DFT results

According to HSE06, Th2ZrO6 in Imm2 has a magnetization M of 0.00 Bohr magnetons per atom.
According to PBE, the Ta-In compound Ta3In in No. 223 has a magnetization M of 0.00 Bohr magnetons per atom.
At the r2SCAN level, the Co-Pd compound CoPd3 in No. 62 shows a magnetization M of 0.77 Bohr magnetons per atom. When CoPd3 (alloy, Fm-3m) is measured, the saturation moment per atom is 0.85 μB (magnetic induction).
According to r2SCAN+rVV10, As2SiTl2 in No. 15 has a magnetization M of 0.00 Bohr magnetons per atom.
According to r2SCAN+rVV10, NiTe2 in Pa-3 has a magnetization M of 0.00 Bohr magnetons per atom.
At the r2SCAN level, sodium silver zirconium oxide (Na2AgZrO4) in No. 12 (remark: the magnetic order is undecided) shows a magnetization M of 0.12 Bohr magnetons per atom.
According to r2SCAN, CsAgAs2O6 in P1 has a magnetization M of 0.00 Bohr magnetons per atom.
According to r2SCAN+rVV10, aluminum ruthenium chloride (AlRuCl7) in No. 2 has a magnetization M of 0.00 Bohr magnetons per atom.
At the r2SCAN level, the Cs-Mg-Pb compound Cs2Mg5Pb3 in No. 129 shows a magnetization M of 0.00 Bohr magnetons per atom.
At the r2SCAN+U level, CoFeGaO4 in Imma shows a magnetization M of 0.00 Bohr magnetons per atom. Experimentally, CoFeGaO4 (spinel, Fd-3m) has a saturation moment per atom of 0.55 μB (slowly cooled).
According to HSE06, magnesium aluminum titanium nitride (MgAl3TiN5) in No. 160 has a magnetization M of 0.00 Bohr magnetons per atom.
According to r2SCAN, wurtzite manganese mononitride has a magnetization M of 0.00 Bohr magnetons per atom.
According to HSE06, KNaO in C2/c has a magnetization M of 0.00 Bohr magnetons per atom.
According to r2SCAN, CsNbTeO6 in Ima2 has a magnetization M of 0.00 Bohr magnetons per atom.
According to r2SCAN, Ba2PdIrO6 in Fm-3m has a magnetization M of 0.00 Bohr magnetons per atom.
According to PBE, MgTi2H7 in R-3m has a magnetization M of 0.00 Bohr magnetons per atom.
According to r2SCAN, the Y-Ir-Ga compound YIr2Ga3 in No. 191 has a magnetization M of 0.00 Bohr magnetons per atom.
At the r2SCAN level, magnesium manganese telluride (MgMn3Te4) in No. 194 shows a magnetization M of 0.00 Bohr magnetons per atom.
At the r2SCAN+U+rVV10 level, thorite (thorium orthosilicate) shows a magnetization M of 0.00 Bohr magnetons per atom.
At the r2SCAN+U level, Rb2MnF4 in I4/mmm shows a magnetization M of 0.00 Bohr magnetons per atom.
At the PBE level, lithium copper aluminum germanide (Li4CuAlGe2) in No. 122 shows a magnetization M of 0.00 Bohr magnetons per atom.
At the r2SCAN+U level, As2CoO6Ti in No. 146 shows a magnetization M of 0.00 Bohr magnetons per atom.
At the r2SCAN level, the Rb-Zn-Bi compound RbZnBi in No. 194 shows a magnetization M of 0.00 Bohr magnetons per atom.
At the r2SCAN level, yttrium silver antimonide (YAgSb2) in No. 129 shows a magnetization M of 0.00 Bohr magnetons per atom.